DFT results

- delafossite CuYO2 (R-3m), (11-20) surface, 3.5 Å film: r²SCAN+rVV10 electron affinity 2.16 eV
- AgTaS$_3$ (Cmcm), Ag$_{Ta}$ (q = 0) center, 30-atom cell: GGA-PBE density of states within about 0.4 eV of the Fermi level 0.219 states/eV per atom
- B11 TiCu: EAM (force field) volume 14.8 Å³ per atom; vs experimental value: volume 14.22 Å³/atom (diffraction)
- TiTaGe$_2$Si$_2$ (C2), (100) surface, 4.3 Å film: rev-vdW-DF2 density of states within about 0.2 eV of the Fermi level 0.487 states/eV per atom
- hcp ruthenium, Vac$_{Ru}$ (q = 0) center, 36-atom cell, from the pure elements: SevenNet-l3i5 (machine-learned potential) formation energy 1.61 eV
- In$_4$Se$_3$S (C2/m), atomically thin sheet, 2 layers: PBE+D3(BJ) ionization energy 5.73 eV
- Fe$_2$Co$_5$ (C2/m), (100) surface, 8.1 Å film: GGA-PBE magnetic moment 1.96 μB per atom
- In$_2$Ga$_3$PAs$_4$ (I-4m2), (100) surface, 6.1 Å film: TPSS electron affinity 4.66 eV
- LiDyS$_2$ (R-3m): GGA-PBE magnetic moment 1.25 μB per atom
- NbMo$_3$S$_8$ (P-6m2), H$_{i}$ (q = 0) center, 36-atom cell: optB88-vdW density of states within about 0.4 eV of the Fermi level 0.307 states/eV per atom
- In4GaAlN6 (Cm): GGA-PBEsol electron effective mass 0.08 electron masses
- dinickel boride (I4/mcm): GGA-PBE lattice constant a 4.975 Å, lattice constant c 4.264 Å; vs experimental value: a = 4.993, c = 4.249 Å (CuAl2 type)
- Li$_2$BaSrF$_6$ (P4/mmm), Cd$_{Li}$ center, 12.5% Cd: DFT-LDA theoretical widest gap near the Fermi level 4.669 eV, theoretical gap between filled and empty levels 0.134 eV
- tetragonal tin monoxide, Ga$_{Sn}$ center, 1 in 16: rVV10 substitution energy 0.65 eV
- MgZn$_3$O$_4$ (P3m1), (11-20) surface, 6.6 Å film: rigid-ion Morse (force field) surface energy 1.27 J/m²
- LiMgPdHg (F-43m), Zn$_{Hg}$ center, 1 in 8: PET-OMAD-S (machine-learned potential) substitution energy 0.07 eV